DFT results

Within PET-OMat-S (machine-learned potential), In2AlAs3 (P-3m1) is found to have a formation energy from the elements of -0.08 eV per atom.
Within r2SCAN+D3(BJ), SnSb2O4 (R-3m) is found to have a formation energy from the elements of -0.81 eV per atom.
Within PBE, SrBaHf2O6 (P4/mmm) is found to have a formation energy from the elements of -3.38 eV per atom.
Co3PdSi4 (R3) was studied in PBEsol, where its formation energy from the elements equals -0.61 eV per atom.
Within SevenNet-l3i5 (machine-learned potential), SrZrCo4Ge4 (C2/m) is found to have a formation energy from the elements of -0.46 eV per atom.
Within r²SCAN, TaNbSSe3 (P3m1) (remark: doubtful: it includes the strain energy of another functional's geometry) is found to have a formation energy from the elements of -1.00 eV per atom.
Within PBE, rock-salt barium monosulfide is found to have a formation energy from the elements of -2.11 eV per atom. In the lab, BaS (Fm-3m) shows a formation enthalpy of -2.38 eV/atom (298 K, thermochemical tables).
Sb2STe2 (R3m) was studied in PBE+D3(BJ), where its formation energy from the elements equals -0.17 eV per atom.
Within LDA, TaVH (Cm) (remark: doubtful: it includes the strain energy of another functional's geometry) is found to have a formation energy from the elements of -0.22 eV per atom.
Al4Se3S (P3m1) was studied in PBE+D3(BJ), where its formation energy from the elements equals -0.71 eV per atom.
Within PBE, W2Mn2CS (Pmn21) (remark: doubtful) is found to have a formation energy from the elements of 0.02 eV per atom.
CoFe3 (P4/mmm) was studied in LAK (remark: doubtful: it includes the strain energy of another functional's geometry), where its formation energy from the elements equals -0.12 eV per atom.
Within PET-OMAD-S (machine-learned potential), TaNb3P4 (C2) is found to have a formation energy from the elements of -1.09 eV per atom.
Within BLYP, Li2TaNbO6 (Pmm2) (remark: doubtful: it includes the strain energy of another functional's geometry) is found to have a formation energy from the elements of -2.78 eV per atom.
Na3SbTe4 (Pm-3m) was studied in PBEsol, where its formation energy from the elements equals -0.17 eV per atom.
Within PBE, Sb3AlPAs3 (Pm) (remark: doubtful: it includes the strain energy of another functional's geometry) is found to have a formation energy from the elements of 0.01 eV per atom.